Simulation summary

orthorhombic BaO6PbZr2 (space group Amm2); DFT-HSE06 (remark: without LO-TO splitting); highest optical phonon frequency at Γ: 721 cm-1
orthorhombic PRhS (space group Pca21); DFT-r2SCAN (remark: without LO-TO splitting); highest optical phonon frequency at Γ: 469 cm-1
orthorhombic Cs2HgSe2 (space group Pbam); r2SCAN+rVV10 (remark: without LO-TO splitting); highest optical phonon frequency at Γ: 259 cm-1
rhombohedral AgInS2 (space group R-3m); r2SCAN+rVV10 (remark: without LO-TO splitting); highest optical phonon frequency at Γ: 284 cm-1
trigonal F6Ga3LiO2 (space group P-3m1); DFT-r2SCAN (remark: without LO-TO splitting); highest optical phonon frequency at Γ: 644 cm-1
tetragonal Na2O2 (space group P42/mnm); r2SCAN+rVV10 (remark: without LO-TO splitting); highest optical phonon frequency at Γ: 903 cm-1 [experiment: Na2O2 (P-62m): highest zone-centre phonon = 793 cm⁻¹ (powder, Raman spectroscopy)]
tetragonal AlGaHgSe4 (space group I-4); r2SCAN+rVV10 (remark: without LO-TO splitting); highest optical phonon frequency at Γ: 369 cm-1
monoclinic Ca2Nb2O7 (space group Cc); DFT-r2SCAN (remark: without LO-TO splitting); highest optical phonon frequency at Γ: 887 cm-1
orthorhombic BeF4Mg (space group Cmcm); r2SCAN+rVV10 (remark: without LO-TO splitting); highest optical phonon frequency at Γ: 959 cm-1
orthorhombic O4SSn (space group Pnma); DFT-r2SCAN (remark: without LO-TO splitting); highest optical phonon frequency at Γ: 1247 cm-1
orthorhombic HNa8O12P3 (space group Pmn21); DFT-r2SCAN (remark: without LO-TO splitting); highest optical phonon frequency at Γ: 3638 cm-1
orthorhombic MoO3 (space group Cmcm); r2SCAN+rVV10 (remark: without LO-TO splitting); highest optical phonon frequency at Γ: 968 cm-1 [experiment: MoO3 (Pnma): highest zone-centre phonon = 1004 cm⁻¹ (298 K, b_u Mo-O1 stretch, infrared spectroscopy)]
cubic BaH6IrK (space group F-43m); DFT-r2SCAN (remark: without LO-TO splitting); highest optical phonon frequency at Γ: 2022 cm-1
trigonal Au2P2Th (space group P-3m1); DFT-r2SCAN (remark: without LO-TO splitting); highest optical phonon frequency at Γ: 257 cm-1
monoclinic Br2ClK (space group P21/m); DFT-r2SCAN (remark: without LO-TO splitting); highest optical phonon frequency at Γ: 247 cm-1
BaPb3S4 (space group R-3m); DFT-r2SCAN (remark: without LO-TO splitting); highest optical phonon frequency at Γ: 244 cm-1
hexagonal elpasolite Cs2F6GaNa; r2SCAN+rVV10 (remark: without LO-TO splitting); highest optical phonon frequency at Γ: 532 cm-1
orthorhombic CsGaO4Si (space group Pna21); DFT-r2SCAN (remark: without LO-TO splitting); highest optical phonon frequency at Γ: 1093 cm-1
trigonal Cl6GeLaTl (space group P3); r2SCAN+rVV10 (remark: without LO-TO splitting); highest optical phonon frequency at Γ: 284 cm-1
rhombohedral B6CsO12Sb (space group R3); r2SCAN+rVV10 (remark: without LO-TO splitting); highest optical phonon frequency at Γ: 1518 cm-1
zinc-blende FLi (space group F-43m); r2SCAN+rVV10 (remark: without LO-TO splitting); highest optical phonon frequency at Γ: 463 cm-1 [experiment: FLi (Fm-3m): highest zone-centre phonon = 305.2 cm⁻¹]
orthorhombic Cl2NTa (space group Imm2); r2SCAN+rVV10 (remark: without LO-TO splitting); highest optical phonon frequency at Γ: 824 cm-1
tetragonal N3Na (space group I4/mcm); DFT-PBEsol (remark: without LO-TO splitting); highest optical phonon frequency at Γ: 2115 cm-1
monoclinic S2TeZr (space group P21/m); r2SCAN+rVV10 (remark: without LO-TO splitting); highest optical phonon frequency at Γ: 335 cm-1